formula & space group & theory & remark & calculated VBM–CBM gap [eV] & experiment \\
\hline
C14H11GdN2O11 & P-1 & HSE06 & - & 3.78 & - \\
VMnMg₂O₆ & No. 1 & HSE06 & - & 1.77 & - \\
Cu₃YSi₂ & No. 12 & r2SCAN & - & 0.00 & - \\
Rb6I5Cl & C2/m & r2SCAN+rVV10 & - & 4.40 & - \\
Li4RhCuSn2 & P-4m2 & HSE06 & - & 0.00 & - \\
MnP4O11 & P21/c & HSE06 & - & 5.28 & - \\
Pt₃Sb₂ & No. 72 & r2SCAN & - & 0.00 & - \\
CsTlTiI6 & P312 & r2SCAN+rVV10 & - & 1.14 & - \\
LaC₂IO₆ & No. 15 & HSE06 & - & 4.35 & - \\
Ra₂H₂Te & No. 139 & HSE06 & - & 2.60 & - \\
Ba₂Ge & No. 225 & r2SCAN & - & 0.17 & - \\
C₁₈H₁₂CrF₆ & No. 2 & r2SCAN+rVV10 & - & 1.21 & - \\
lithium bisulfide & No. 26 & HSE06 & - & 4.70 & - \\
NiPd8Pt2 & C2/m & HSE06 & - & 0.00 & - \\
Ra2PmPtO6 & Fm-3m & HSE06 & 4f levels left out & 0.00 & - \\
Cs2B12Cl12 & Fm-3 & HSE06 & - & 4.77 & - \\
C₁₄H₁₂MnN₂O₆ & No. 14 & HSE06 & - & 2.52 & - \\
C₁₂H₁₂CuN₁₂ & No. 15 & HSE06 & - & 2.71 & - \\
C15H18BrNO3 & P21 & HSE06 & - & 3.83 & - \\
Pb3Bi2Po2S4 & R-3m & HSE06 & - & 0.66 & - \\
SnBiSe & No. 156 & HSE06 & - & 0.22 & - \\
MgBiS₂Br & No. 12 & HSE06 & - & 3.02 & - \\
Ag3Cu3P2S8 & P1 & HSE06 & - & 2.34 & Ag1.5Cu1.5PS4 (alloy, Pmn21): band gap 2.37 eV (diffuse reflectance) \\
HfCu₂Te₂S & No. 12 & HSE06 & - & 0.40 & - \\
Ga₃Ca₃SbSi₂O₁₄ & No. 150 & HSE06 & - & 5.51 & - \\
SnCuYSeS₂ & No. 63 & HSE06 & - & 1.73 & - \\
C₁₂H₁₃F₃N₂O₅ & No. 1 & HSE06 & - & 3.23 & - \\
CrSrAsO₆ & No. 149 & HSE06 & - & 2.18 & - \\
NaInW2O8 & P2/c & HSE06 & - & 4.78 & - \\
Ba5Ge2Te2 & Cmce & HSE06 & - & 0.79 & - \\
GaCuTe₄Cl₄ & No. 14 & r2SCAN+rVV10 & - & 0.99 & - \\
YNbRh2Bi2 & Pmn21 & HSE06 & - & 1.03 & - \\